Calculations on Zn3CdCaSe5 (space group Imm2) with optPBE-vdW yield a hole effective mass (harmonic mean over directions) of 0.791 m_e.
With B1WC, we obtain for Bi2Al5As2Sb (space group R3m) a calculated direct band gap of 0.685 eV.
Calculations on SnTiTe (space group P4/nmm) with OFR2 yield a volume per atom of 22.0 A^3/atom.
Calculations on Li2SiS3 (space group Cc) with DFT (PBEsol) yield a G_H of 15.90 GPa, a Hill-averaged Young's modulus of 41.79 GPa, a polycrystalline Poisson's ratio ν (Hill average) of 0.314, a polycrystalline longitudinal sound velocity of 5.418 km s⁻¹ and a transverse sound velocity v_t of the polycrystalline aggregate of 2.820 km s⁻¹.
With TM, we obtain for ordered ZnS0.8Te0.2 (space group I-4m2) (remark: doubtful: the cell isn't fully relaxed) an electron effective mass of 0.17 m_e.
Calculations on AgYTe2 (space group C2/m) with PBEsol on HSE06 bands + SOC (remark: doubtful: a label or description may not fit the structure that was computed) yield an isotropic average of the electron mobility at T = 300 K of 34.39 cm² V⁻¹ s⁻¹.
Calculations on Cu3AuI4 (space group P-43m) with PET-OMAD-S+D3(BJ) (machine-learned potential) yield a volume per atom of 26.8 A^3/atom.
With DFT-LDA, we obtain for omega-phase Ti a lowest optical-branch frequency at the BZ center (negative for an imaginary mode) of 134.0 cm^-1.
Calculations on L12 AlNi3 (+1.6% isotropic strain within the (001) plane) with DFT (PBEsol) yield a volume per atom of 11.0 A^3/atom.
With HSE12s, we obtain for NbCo2Si2 (space group I4/mmm) (lattice parameters set to Co2HfSi2 values) a D(E) averaged from about 0.2 eV below to about 0.2 eV above E_F of 0.367 states/eV per atom.
With DFT (r2SCAN), we obtain for NiRu2Y3 (space group P4/mmm) a volume per atom of 19.4 A^3/atom.
Calculations on Ti2TaSn (space group Cmcm) with DFT-LDA yield a D(E) averaged from about 0.2 eV below to about 0.2 eV above E_F of 0.882 states/eV per atom.
With DFT (PBEsol), we obtain for ZnAu2Ag3 (space group P4/mmm) (remark: without LO-TO splitting) a highest phonon wavenumber at q = 0 (without LO–TO splitting) of 163 cm^-1.
With Stillinger-Weber (force field), we obtain for Hg2Cd3STe4 (space group Imm2) a lowest optical-branch frequency at the BZ center (negative for an imaginary mode) of 36.69 cm^-1.
Calculations on MgAsO3 (space group R-3) with DFT (PBEsol) yield a volume per atom of 10.6 A^3/atom.
Calculations on Rb2In4IClBr4 (space group Cmmm) with PET-MAD-S 1.6 (machine-learned potential) yield a ΔH_f of -1.20 eV/atom.
With vdW-DF-C09, we obtain for Sr3Ba3SSe3Te2 (space group Cm) (remark: doubtful: it includes the strain energy of another functional's geometry) an energy of mixing ΔE_mix (reference states: Ba6SSe3Te2 and Sr6SSe3Te2, both in space group C2/m) of 3.304 meV/atom.
Calculations on Ti6GaSn2 (space group P-62m) with DFT (r2SCAN) yield a ΔH_f of -0.38 eV/atom.
With PET-OMat-S (machine-learned potential), we obtain for SnCdCu2Se3S (space group Cm) (remark: without LO-TO splitting) a highest phonon wavenumber at q = 0 (without LO–TO splitting) of 288 cm^-1.
With HISS, we obtain for SnPt2TiCa (space group I-4m2) a calculated electronic band gap of 0.00 eV.
Measurements on Nb3Rh (Pm-3n) find a volume of 16.73 Å³/atom (diffraction). Calculations on Nb3Rh (space group Pm-3n) with DFT-LDA yield a volume per atom of 16.4 A^3/atom.
With DFT-LDA, we obtain for CrTi4 (space group I4/m) (lattice parameters set to V4Cr values) a D(E) averaged from about 0.2 eV below to about 0.2 eV above E_F of 1.197 states/eV per atom.
With MACE-MPA-0 (machine-learned potential), we obtain for PbB2SiO6 (space group R-3) a volume per atom of 10.6 A^3/atom.
With mBJ, we obtain for Mg3SrS4 (space group Cmmm) a hole effective mass (harmonic mean over directions) of 0.694 m_e.